Computed values

crystal  symmetry  theory  remark  result  observed
CsCuZrS3  Cmcm  GGA-PBE  -  lattice constant a 3.804 Å; lattice constant b 15.655 Å; lattice constant c 9.866 Å  a = 3.781 Å (single crystal, 293 K, single-crystal X-ray diffraction, on the paper's own axes)
CuSe3Br  Pmna  vdW-DF-cx  -  formation energy -0.1 eV/atom  -
eitelite Na2Mg(CO3)2  -  r²SCAN0, Reuss's bound, as under hydrostatic pressure  -  bulk modulus 76 GPa  bulk modulus 71.1 GPa (single crystal, synchrotron single-crystal XRD in a diamond-anvil cell to 13.7 GPa)
CdI2-type VCl2  -  vdW-DF2  in its own antiferromagnetic order  net magnetic moment 0.0 μB/atom  -
Zr2SnC MAX phase  -  LAK  -  formation energy -0.8 eV/atom  -
Cs4Ge(P2Se6)2  Pca21  GGA-PBE  it relaxed far from the starting structure  theoretical band gap 1.5 eV  Cs4Ge(P2Se6)2 (orthorhombic): band gap 2.0 eV
alpha-Ti3AlC2  -  GGA-PBEsol  -  elastic constant C33 310 GPa; elastic constant C44 126 GPa; elastic constant C66 147 GPa  -
K2Au2SnS4  No. 2  LDA  -  formation energy -0.7 eV/atom  -